We ran GGA-PBEsol on Sr2ZrSnO6 (C2/m, no. 12) (using the Sr2ZrTiO6 cell parameters) and found that its Debye temperature from elastic wave velocities is 487.2 K.
When C40 chromium disilicide (P6_222, no. 180) (+1% uniaxial deformation along [0001]) is calculated with GGA-PBEsol (remark: without LO-TO splitting), the highest phonon wavenumber at q = 0 (without LO–TO splitting) is 476 cm^-1. Measurements on unstrained CrSi2 (P6422) find a highest zone-centre phonon of 456 cm⁻¹ (single crystal, 295 K, circularly polarised Raman).
When Cu2InSn (Pmmn, no. 59) (initialized in the P21/m phase) is calculated with HSE06 hybrid DFT, the DOS within ~0.2 eV of E_F is 0.288 states/eV per atom and the relative energy E_rel (reference: Pmmn structure) is 0.00 meV/atom.
When BaTiAs2O8 (P-3, no. 147) is calculated with HSE06 hybrid DFT, the calculated band gap is 4.46 eV.
We ran rigid-ion Morse (force field) on ordered Ge0.5Sn0.25Si0.25O2 (Pmmm, no. 47) (+2% axial strain along [001] at fixed cross-section) and found that its energy relative to the unstrained structure is 5.920 meV/atom and its uniaxial tensile stress (negative in compression) is 9.415 GPa.
When Nb5C4N (R-3m, no. 166) is calculated with HSE06 hybrid DFT, the atomic volume is 10.9 Å³/atom.
We ran HSE06 hybrid DFT on SrZn2Au2Al2 (R-3m, no. 166) and found that its calculated band gap is 0.00 eV.
When Cs2NaYbCl6 (Fm-3m, no. 225) (biaxial ε_∥ = +1.2%, (001) plane) is calculated with HSE06 hybrid DFT, the crystallographic density D_x is 3.552 g/cc, the mean distance to the closest neighbouring atom is 2.847 Å, the shortest Cl nearest-neighbour distance is 2.577 Å, the largest Cl–ligand distance in the first coordination shell is 2.846 Å and the strain component in the direction normal to (001) is -0.655 %.
When NiPt3Si8 (Pm-3m, no. 221) is calculated with HSE03, the DOS within ~0.4 eV of E_F is 0.254 states/eV per atom.
We ran MACE-MPA-0 (machine-learned potential) on Co2Zn2SnGe (Amm2) and found that its ΔE_f is -0.08 eV/atom.
When Zr4Ni5Ag3Sn4 (P-43m, no. 215) is calculated with PET-OMat-S (machine-learned potential), the G_Hill is 23.97 GPa, the isotropic Young's modulus in the Voigt–Reuss–Hill (VRH) scheme is 67.63 GPa, the elastic stiffness c11 is 140.6 GPa, the elastic stiffness c12 is 118.7 GPa, the elastic stiffness c44 is 40.17 GPa and the Poisson's ratio (Voigt–Reuss–Hill average) is 0.410.
We ran HSEsol on PbCdSTe (R3m, no. 160) and found that its calculated band gap is 0.54 eV.
When CrFeIr2 (Pmmm, no. 47) is calculated with GGA-PBEsol, the ΔE_f is -0.14 eV/atom.
When Pd6Pt (C2/m) is calculated with GFN1-xTB (tight binding), the G_Hill is 13.80 GPa, the isotropic Young's modulus in the Voigt–Reuss–Hill (VRH) scheme is 40.20 GPa, the Poisson's ratio (Voigt–Reuss–Hill average) is 0.456, the polycrystalline longitudinal sound velocity is 3.723 km s⁻¹, the transverse acoustic velocity v_T in polycrystalline form is 1.058 km s⁻¹ and the Debye temperature from elastic wave velocities is 142.4 K.
When TlPbI2Br (Pmmm, no. 47) (pressure: 2 GPa) is calculated with GGA-PBEsol, the atomic volume is 37.2 Å³/atom.
We ran sX-LDA on AgNCO (Cm, no. 8) and found that its calculated band gap is 3.08 eV.
When Sr3V2O8 (strontium orthovanadate) (R-3m, no. 166) (biaxial ε_∥ = +1%, (10-10) plane) is calculated with MACE-MPA-0 (machine-learned potential), the energy relative to the unstrained structure is 1.283 meV/atom and the ⟨σ_∥⟩ (tension positive) is 1.367 GPa.
When InGaMgO4 (R3m, no. 160) is calculated with r2SCAN meta-GGA, the lattice parameter a is 3.337 Å, the c-axis lattice parameter is 25.28 Å, the crystallographic density D_x is 5.577 g/cc and the mean distance to the closest neighbouring atom is 1.983 Å.
We ran r2SCAN+D3(BJ) on ordered ZrS0.5Se1.5 (Cm, no. 8) and found that its DOS within ~0.2 eV of E_F is 0.381 states/eV per atom.
We ran MACE-MPA-0 (machine-learned potential) on HfZrAg (I4mm, no. 107) and found that its K_0 is 106 GPa.
We ran r2SCAN meta-GGA on Au5CoCu4Bi2 (Cm, no. 8) (remark: not the ground state) and found that its net magnetic moment μ is 0.16 μB per atom.
When Sc2Co3In (P6_3/mmc, no. 194) is calculated with WC (remark: doubtful: it includes the strain energy of another functional's geometry), the ΔE_f is -0.23 eV/atom.
We ran r2SCAN meta-GGA on Ni5AgSe (P4/mmm, no. 123) and found that its ΔE_f is 0.15 eV/atom.
When Ti3Cu4SiGe (P-62c, no. 190) is calculated with r2SCAN meta-GGA, the atomic volume is 13.8 Å³/atom.